DFT results

According to PET-OMat-S+D3(BJ) (machine-learned potential), TiSiC<sub>2</sub> (space group R3m) (biaxially strained by -1.5% in the (0001) plane) (remark: without LO-TO splitting) has a highest phonon wavenumber at q = 0 (without LO–TO splitting) of 770 cm⁻¹.
According to PET-OMat-S (machine-learned potential), CuSbS2 (space group P3m1) (remark: without LO-TO splitting) has a highest phonon wavenumber at q = 0 (without LO–TO splitting) of 307 cm⁻¹. In the lab, CuSbS2 (chalcostibite, Pnma) shows a highest zone-centre phonon of 335 cm⁻¹ (film, Raman).
At the DFT-PBE level, Mg<sub>3</sub>ZnO<sub>4</sub> (space group P4/mmm) (-1.2% [001] uniaxial strain) (remark: without LO-TO splitting) shows a highest phonon wavenumber at q = 0 (without LO–TO splitting) of 606 cm⁻¹.
According to SevenNet-l3i5 (machine-learned potential), ZnGe<sub>2</sub>O<sub>5</sub> (space group Cmcm) (remark: without LO-TO splitting) has a highest phonon wavenumber at q = 0 (without LO–TO splitting) of 802 cm⁻¹.
At the MACE-MPA-0 (machine-learned potential) level, Sc<sub>3</sub>LaO<sub>6</sub> (space group R3) (remark: without LO-TO splitting) shows a highest phonon wavenumber at q = 0 (without LO–TO splitting) of 619 cm⁻¹.
At the RPBE level, wurtzite InAs (remark: without LO-TO splitting) shows a highest phonon wavenumber at q = 0 (without LO–TO splitting) of 202 cm⁻¹. As measured, InAs (P63mc) has a highest zone-centre phonon of 217.2 cm⁻¹ (nanostructure, 78 K, Raman scattering).
According to PET-OMat-S (machine-learned potential), NbBGe<sub>2</sub> (space group P3m1) (remark: without LO-TO splitting) has a highest phonon wavenumber at q = 0 (without LO–TO splitting) of 454 cm⁻¹.
At the Stillinger-Weber (force field) level, wurtzite CdS (space group P6<sub>3</sub>mc) (remark: without LO-TO splitting) shows a highest phonon wavenumber at q = 0 (without LO–TO splitting) of 383 cm⁻¹. Experiment gives CdS (F-43m) a highest zone-centre phonon of 246 cm⁻¹ (film, 4.1 nm, 100 K, in situ resonant Raman).
According to GFN1-xTB (tight binding), Ga<sub>2</sub>AlAs<sub>3</sub> (space group P3m1) (remark: without LO-TO splitting) has a highest phonon wavenumber at q = 0 (without LO–TO splitting) of 328 cm⁻¹.
According to DFT (LDA), an ultrathin sheet of Bi<sub>2</sub>Se<sub>2</sub>Te (biaxially strained in plane by -0.8%) (remark: without LO-TO splitting) has a highest phonon wavenumber at q = 0 (without LO–TO splitting) of 178 cm⁻¹.
According to DFT-PBEsol, Si<sub>2</sub>GeSn (space group P-4m2) (biaxially strained by +1% in the (001) plane) (remark: without LO-TO splitting) has a highest phonon wavenumber at q = 0 (without LO–TO splitting) of 368 cm⁻¹.
According to DFT (LDA), Hg<sub>3</sub>Se<sub>2</sub>Te (space group Imm2) (remark: without LO-TO splitting) has a highest phonon wavenumber at q = 0 (without LO–TO splitting) of 182 cm⁻¹.